intermetallic FeCo4Sn (space group C2/m)
functional: r2SCAN
density of states within about 0.2 eV of the Fermi energy: 0.856 states/eV per atom
spin polarization ratio near the Fermi energy: -62.66 %
largest on-site spin moment: 2.757 μ_B

LaPtPO (space group P4/nmm)
functional: mBEEF
density of states within about 0.2 eV of the Fermi energy: 0.321 states/eV per atom

C3H6N2S (space group P21/c), pressurized to 0.5 GPa
functional: rVV10
volume: 9.0 Å3/atom
observed: C3H6N2S (P21/c) at ambient pressure: volume 9.55 Å³/atom (120 K, diffraction)

Se4TeZr (space group C2/m), +1.5% isotropic strain within the (100) plane
functional: GW (G0W0@r2SCAN)
calculated energy band gap: 0.99 eV

Al3Ga3P4Sb2 (space group P3m1)
functional: PET-OMAD-S (machine-learned potential)
C44: 31.20 GPa
polycrystalline Poisson's ratio ν (Hill average): 0.287
empirically estimated Vickers hardness: 4.992 GPa
longitudinal sound speed in the polycrystalline material: 5.278 km/s
v_t (polycrystal): 2.885 km/s
Debye characteristic temperature from elastic data: 337.3 K

Ba6Re2N6O (space group R-3)
functional: PET-OMat-S (machine-learned potential)
C44: 18.19 GPa
polycrystalline Poisson's ratio ν (Hill average): 0.267
longitudinal sound speed in the polycrystalline material: 3.575 km/s
v_t (polycrystal): 2.017 km/s
Debye characteristic temperature from elastic data: 234.8 K

intermetallic Fe3Pt2 (space group P-3m1), fixed Fe3Ni2 cell
functional: PBEsol+DMFT
maximum long-time d-shell magnetic moment in the paramagnetic phase: 2.015 μ_B
instantaneous d-shell moment (maximum over sites): 2.477 μ_B

Bi2SSb2Te5 (space group R3m), +1% strain applied along the [11-20] axis
functional: rev-vdW-DF2
volume: 32.2 Å3/atom